DFT results

Rb2BiIO6 (Fm-3m), on the lattice of K2BiIO6 by PBEsol+D3(BJ) → calculated minimum direct energy gap 1.660 eV
In4GaP4Sb (Imm2), at 1.5 gigapascals by evGW0@r2SCAN → calculated minimum direct energy gap 0.974 eV
cadmium gallium selenide CdGa2Se4 (P-42m) by LDA → calculated minimum direct energy gap 1.040 eV; vs experiment: CdGa2Se4 (I-4): smallest direct gap = 2.5 eV (photoconductivity)
CaCdAl8O14 (C2), +1.5% uniaxial strain along [010], other dimensions held by HISS → calculated minimum direct energy gap 6.025 eV
Cs4Cu4Te3Se (Cm), -4.5% uniaxial deformation along [100], cell otherwise fixed by DD-r2SCANH → calculated minimum direct energy gap 3.257 eV
BaTiO3 (R-3) by SOGGA → calculated minimum direct energy gap 3.608 eV; vs experiment: BaTiO3 (P4mm): smallest direct gap = 3.05 eV (298 K, optical absorption)
GeSi5 (Cmc21) by LDA → calculated minimum direct energy gap 0.419 eV
TiSi3C4 (Pmm2), +1% biaxial strain in the (001) plane by DD-r2SCANH → calculated minimum direct energy gap 2.433 eV
Te2Se (R3m), (0001) biaxial strain, ε = +1.2% by evGW@r2SCAN → calculated minimum direct energy gap 0.883 eV
Ca4SeSF4 (C2/m) by HISS → calculated minimum direct energy gap 4.657 eV
ScBi2SbS6 (P1) by HSE06 → calculated minimum direct energy gap 2.507 eV
SiP (P-3m1), (0001) biaxial strain, ε = +2% by revM06 → calculated minimum direct energy gap 3.482 eV; vs experiment: unstrained SiP (Cmc21): band gap = 1.71 eV
cadmium mercury sulfide CdHgS2 (I-42d), +1.5% (100) biaxial strain, out-of-plane dimension fixed by RS-DDH → calculated minimum direct energy gap 1.053 eV
lead tin zinc telluride PbSnZn2Te4 (I-4) by HSE12+SOC → calculated minimum direct energy gap 1.559 eV, directionally averaged hole effective mass (harmonic mean) 0.536 m0
LiAg2SbS4 (I-4), -0.5% strain applied along the [110] axis by SOGGA11 → calculated minimum direct energy gap 1.291 eV
InSiCN (P3m1) by sX-LDA → calculated minimum direct energy gap 2.210 eV
magnesium molybdenum phosphide Mg3MoP4 (Pmn21) by B1WC → calculated minimum direct energy gap 1.614 eV
LaYCu2S4 (P-3m1), +0.75% biaxial strain in the (11-20) plane by PBEsol → calculated minimum direct energy gap 2.029 eV
GaBNAs (P-6m2), (0001) biaxial strain, ε = -2% by LDA (VWN) → calculated minimum direct energy gap 0.352 eV
Ca3La4O9 (R32) by HSE06 → calculated minimum direct energy gap 4.827 eV
Rb2AsOF5 (I4mm), (110) biaxial strain, ε = +0.5% by PBEsol → calculated minimum direct energy gap 3.453 eV
MgGaAlSeSTe2 (P1), +1.5% biaxial strain in the (010) plane by GW (G0W0 from r2SCAN) → calculated minimum direct energy gap 3.270 eV
SbSeCl (C2/m) by HSE06+D3 → calculated minimum direct energy gap 2.047 eV
SiTe2 (I-42d), +0.8% strain applied along the [001] axis by LDA (remark: doubtful: it relaxed to a cell whose proportions differ from the given one's by over 8%) → calculated minimum direct energy gap 0.970 eV